DFT results

| formula | symmetry | system | measured | theory | remark | computed Eg [eV] |
|---|---|---|---|---|---|---|
| CdZnCl4 (cadmium zinc chloride) | C2/m, #12 | nanosheet, N = 2 layers | - | LDA | - | 3.71 |
| PdNiSi | P3m1 | - | - | PBEsol | - | 0.00 |
| low quartz (silicon dioxide) | - | (0001) slab, 7.3 Å thick film | bulk SiO2 (α-quartz, P3121): band gap = 8.9 eV | HSE06@PBE | - | 5.54 |
| triarsenic acid | P-1, #2 | - | - | rev-vdW-DF2 | - | 3.07 |
| hexagonal diamond silicon | - | - | band gap = 1.2 eV (4-layer polytype, optical transmission) | PBE0@PBE | - | 1.58 |
| Al2PAs | P1 | - | - | HSE06 | - | 2.13 |
| Cd-Zn compound CdZn | P-6m2, #187 | (11-20) slab, 10.2 Å thick film | - | PBEsol | - | 0.00 |
| rutile vanadium dioxide | P42/mnm, #136 | - | VO2 (monoclinic M1, P21/c): band gap = 0.7 eV (approximate, insulating phase below 68 C) | WC | - | 0.00 |
| Ge3Si | Cm, #8 | - | - | HSEsol | - | 0.88 |
| Ca2SnGe (calcium tin germanide) | - | film, in (010) orientation,, thickness ≈ 9 Å, indices referred to the ordered cell | - | HSE06 | - | 0.00 |
| MoCoSi (molybdenum cobalt silicide) | F-43m, #216 | (110) slab, 9.8 Å thick film | - | PBEsol | - | 0.00 |
| Sn | Fm-3m | (110) surface, 6.8 Å film | bulk Sn (α (gray tin)): band gap = 0.0 eV | LDA | - | 0.00 |
| AlIn3Ga2Se6 (aluminum indium gallium selenide) | - | nanosheet | - | HSE06 | - | 2.55 |
| VMoO2 | P-3m1 | (10-10) surface, 9.5 Å film | - | PBEsol | doubtful | 0.00 |
| sodium lanthanum titanate | Amm2, #38 | - | - | PBE0 | - | 4.35 |
| Ru-Pt compound RuPt | P-6m2, #187 | - | - | vdW-DF-cx | - | 0.00 |
| PbSb2Te4 | R-3m | sheet, 1 layer | - | r2SCAN | - | 1.03 |
| MgZnSe2 | P63mc | (10-10) surface, 3.5 Å film | - | HSE06 | - | 3.60 |
| Y2TaNbO8 (yttrium tantalum niobium oxide) | C222, #21 | - | - | HSE06@PBE | - | 4.11 |
| CsCl-type AlPd (110) surface | - | 6.5 Å thick film | - | optB88-vdW | - | 0.00 |
| anosovite-type tantalum(V) nitride (001) surface | - | 10.2 Å thick film | - | PBEsol | - | 1.16 |
| Co-Pd-Pt-Ni compound Co2Pd3PtNi2 | Amm2, #38 | - | - | PBEsol | - | 0.00 |
| stannous tungstate (110) surface | I41md, #109 | 9.5 Å thick film | bulk SnWO4 (β, P213): band gap = 2.7 eV (approximate) | optB86b-vdW | - | 1.89 |
| InAlN2 (indium aluminum nitride) | I-42d, #122 | (110) slab, 5.0 Å thick film | Al0.5In0.5N (alloy, wurtzite, P63mc): optical gap = 2.56 eV (film, sputtered on sapphire, degenerate n-type 10^20-10^21 cm-3, Burstein-Moss shifted) | PBE0@PBE | - | 2.40 |
| 3C-silicon carbide | F-43m, #216 | - | band gap = 2.2 eV (β (cubic, diamond-type)) | HSE06 | - | 2.25 |
| AgGaSeTe (010) surface | Cm, #8 | 4.0 Å thick film | - | optB88-vdW | - | 0.00 |
| As4S3Se3 | Cm, #8 | nanosheet, N = 3 layers | bulk As4S3Se3 (amorphous): optical gap = 2.0 eV | LDA | - | 0.54 |
| W2MoN3 (tungsten molybdenum nitride) | P-6m2, #187 | (11-20) slab, 8.5 Å thick film | - | PBE | - | 0.00 |
| InAlO3 (indium aluminum oxide) | P63/mmc, #194 | (10-10) slab, 5.6 Å thick film | - | HSE06 | - | 3.08 |
| Bi3SbTe6 | Cm, #8 | nanosheet, N = 2 layers | - | PBEsol+D3 | - | 0.52 |
| monoclinic ClKO3 (010) surface | - | 8.4 Å thick film | bulk ClKO3 (P21/m): band gap = 8.0 eV (reflection and photoemission yield spectra) | PBE0@PBE | - | 7.46 |
| S5SeSn3 | R3, #146 | nanosheet, N = 2 layers | - | PBE+D3(BJ) | - | 1.30 |